Crystal & Space group & System & Theory & Remark & Result & observed \\
\hline
CdCl2 & R-3m & -1.5% biaxial strain in the (0001) plane & LDA & - & calculated direct band gap 3.399 eV & unstrained CdCl2 (R-3m): band gap = 6.4 eV (single crystal, near-normal-incidence reflectance) \\
Y2GeMoS8 & I-4m2 & -2% biaxial strain in the (001) plane & GLLB-SC & - & calculated direct band gap 1.682 eV & - \\
silver orthovanadate & I4̄2m & - & PBE & - & formation energy -1.1 eV atom⁻¹ & - \\
CCo₂Ni & I4̄2m & - & PBE & - & formation energy 0.3 eV atom⁻¹ & - \\
F₂Ge₂O & C2/m & - & r2SCAN+rVV10 & - & unit-cell parameter a 8.625 Å; lattice constant c 4.755 Å; theoretical density 4.277 g/cm^3; ∠(a, c) of the conventional cell 100.5 °; shortest Ge–neighbor distance in the first coordination shell 1.893 Å & - \\
HfO₉Pb₃Ti₂ & Cmmm & - & PBE & doubtful: it includes the strain energy of another functional's geometry & formation energy -2.4 eV atom⁻¹ & - \\
Ga3Ge & Pm-3m & - & PET-OMat-S (machine-learned potential) & - & formation energy 0.1 eV atom⁻¹ & - \\
HfO₆Si₂ & C222 & at 4 GPa & PBE & - & unit-cell parameter a 5.177 Å; unit-cell edge length b 9.757 Å; lattice constant c 5.994 Å; theoretical density 3.627 g/cm^3; average distance from each atom to its closest neighbor 1.659 Å & - \\
antifluorite sodium oxide & - & - & PBEsol & - & wavenumber of the lowest-lying optical phonon at the Brillouin zone centre (negative if imaginary) 238.3 cm^-1; relative permittivity εr (electronic contribution, averaged over directions) 3.238; isotropically averaged refractive index n(λ → ∞) 1.799; extraordinary minus ordinary refractive index 0.000 & - \\
ZrNbCN & P4/mmm & +1% biaxial strain in the (001) plane & r2SCAN+rVV10 & - & calculated electronic band gap 0.0 eV & - \\
Hf₅N₆Zr & P2/m & - & PBEsol & - & shortest Hf–neighbor distance in the first coordination shell 2.218 Å; longest center-to-vertex distance in the Hf coordination polyhedron 2.261 Å & - \\
CaMgO₆Ti₂ & I4̄2m & - & PBE & doubtful & electron band mass 1.16 mₑ & - \\
Mg6WTeO12 & R-3 & - & PBE & doubtful: it includes the strain energy of another functional's geometry & formation energy -2.3 eV atom⁻¹ & - \\
Cs₂I₆KSc & Fm3̄m & - & r2SCAN & - & cell volume per atom 48 Å3/atom & - \\
beta1-divanadium hydride & - & (001) plane strained biaxially by +2% & PBE & - & cell volume per atom 10 Å3/atom & - \\
BrKO₃ & R3m & (0001) plane strained biaxially by -3% & PBEsol+D3 & doubtful: it relaxed to a cell whose proportions differ from the given one's by over 8% & hole effective mass mh* harmonically averaged over directions 0.748 mₑ; elastic strain energy 6.059 meV/atom; average in-plane normal stress (+ tensile, − compressive) -2.184 GPa & - \\
FeCoPdNi & Pmmm & - & vdW-DF-cx & - & mean density of states in a window of roughly ±0.2 eV centred on EF 0.743 states/eV per atom; average Fermi velocity 3.537 10⁵ m/s; spin polarization ratio near the Fermi energy -57.84 %; largest single-site spin moment (m_max) 2.840 μB & - \\
K₂O₆SnW & Fm3̄m & - & LAK & doubtful & electron band mass 1.90 mₑ & - \\
Sr2RuSnO6 & P4/mmm & - & r2SCAN & - & mean density of states in a window of roughly ±0.2 eV centred on EF 0.198 states/eV per atom; spin polarization ratio near the Fermi energy -90.17 %; largest single-site spin moment (m_max) 1.158 μB & - \\
PbSi & I4̄m2 & - & PBEsol & - & mean density of states in a window of roughly ±0.2 eV centred on EF 0.492 states/eV per atom; average Fermi velocity 11.55 10⁵ m/s & - \\
AsF₆Sb & Pm & - & HSE06+D3(BJ) & - & calculated electronic band gap 6.0 eV & - \\
Cd₂Li₂NP & R3m & - & SevenNet-0 (machine-learned potential) & - & formation energy -0.2 eV atom⁻¹ & - \\
MoS₂Se₂W & P6̄m2 & (0001) plane strained biaxially by -3% & PBE+D3(BJ) & without LO-TO splitting & highest optical phonon frequency at Γ 470 cm^-1 & - \\
villiaumite (sodium fluoride) & - & at 3 GPa & r2SCAN & - & melting temperature Tm 1594 K & NaF (Fm-3m) at ambient pressure: melting point = 1265 K \\